DFT results

- Hf5TaN6 (C2/m): r²SCAN atomic volume 11.4 Å^3/atom
- Rh3Ir7 (C2/m): r²SCAN atomic volume 14.1 Å^3/atom
- thorium(IV) selenite (Th(SeO3)2) (#14): r²SCAN atomic volume 15.6 Å^3/atom
- Ag5NpBr12 (P-1): r2SCAN+rVV10 atomic volume 28.4 Å^3/atom
- Au1 La1 Rh1 (#14): r²SCAN atomic volume 22.0 Å^3/atom
- SrCu2F6 (C2/m): r²SCAN atomic volume 14.3 Å^3/atom
- Bi3 Cu1 Zr2 (#115): r²SCAN atomic volume 23.9 Å^3/atom
- sodium trihydrogen selenite (NaH3Se2O6) (#14): r²SCAN atomic volume 11.9 Å^3/atom
- Ba2 Cu1 Ga4 Pt3 (#115): r²SCAN atomic volume 20.9 Å^3/atom
- La2 Mg6 Zn3 (#189): r²SCAN atomic volume 24.3 Å^3/atom
- As2 Cu1 Sn1 (#122): r²SCAN atomic volume 23.8 Å^3/atom
- Am2 N4 Np1 (#55): r²SCAN atomic volume 14.8 Å^3/atom
- Rh6 Sb1 W1 (#123): r²SCAN atomic volume 14.6 Å^3/atom
- C4H4O6Pb (#19): r2SCAN+rVV10 atomic volume 9.5 Å^3/atom; vs lab value: volume = 9.82 Å³/atom (296 K, diffraction)
- C16H17ClN4OS (#2): r2SCAN+rVV10 atomic volume 9.9 Å^3/atom
- Ca3 Pd4 Si4 (#71): r²SCAN atomic volume 19.3 Å^3/atom
- Hf1 Ir5 Ta4 (#123): r²SCAN atomic volume 16.1 Å^3/atom
- C10H18O6 (P21/c): r2SCAN+rVV10 atomic volume 7.3 Å^3/atom
- Fe1 Mo2 Pt1 (#47): r²SCAN atomic volume 14.4 Å^3/atom
- CH6ClN2NaO2 (#31): r2SCAN+rVV10 atomic volume 10.7 Å^3/atom; vs lab value: volume = 11.08 Å³/atom (117 K, diffraction)
- Br6 Cs1 Pu1 Sc1 (#5): r2SCAN+rVV10 atomic volume 40.3 Å^3/atom
- Al1 Au1 Sc1 (#62): r²SCAN atomic volume 18.5 Å^3/atom
- Ba2 S5 W1 (#107): r2SCAN+rVV10 atomic volume 27.0 Å^3/atom
- Na3Cd2UO6 (C2/m): r2SCAN+U atomic volume 13.3 Å^3/atom
- Ca2 Cu4 Ge3 Pd1 (#115): r²SCAN atomic volume 17.2 Å^3/atom
- AgCuO2 (P2/m): r²SCAN atomic volume 12.1 Å^3/atom; vs lab value: AgCuO2 (R-3m): volume = 12.39 Å³/atom (diffraction)
- Ge1 Mg2 P2 Rh5 (#127): r²SCAN atomic volume 14.4 Å^3/atom
- Ba5 O2 Sb2 (#123): r2SCAN+rVV10 atomic volume 33.1 Å^3/atom
- Cs1 Mn1 S2 (#15): r2SCAN+rVV10 atomic volume 30.1 Å^3/atom
- C7H7N5 (#14): r2SCAN+rVV10 atomic volume 9.6 Å^3/atom
- Au1 H4 Rb3 (#59): r²SCAN atomic volume 21.0 Å^3/atom
- C10H16I2N2O2 (#14): r2SCAN+rVV10 atomic volume 10.6 Å^3/atom